MgTe [R-3m] (+2% uniaxial strain along [11-20]) was studied in vdW-DF, where its mean atomic volume equals 36 Å3/atom. Experimentally, unstrained MgTe (P63mc) has a volume of 33.00 Å³/atom (diffraction).
BaLaBS4 [C2/m] was studied in SevenNet-0 (machine-learned potential), where its mean atomic volume equals 25 Å3/atom.
Within PET-OMat-S (machine-learned potential), In2Al3As5 [R3m] is found to have a lowest zone-center optical phonon frequency (negative if imaginary) of 35.00 cm⁻¹, a Tr(κL)/3 at 300 K of 17.59 W/m-K, a κL perpendicular to c at 300 K of 20.96 W/m-K, a c-axis component of the lattice thermal conductivity tensor at 300 K of 10.86 W/m-K and an average κL at 300 K (isotopically pure) of 17.61 W/m-K.
Within DFT-r2SCAN, Ca2Y2AgAuTe6 [Amm2] is found to have a calculated band-gap energy of 1.0 eV.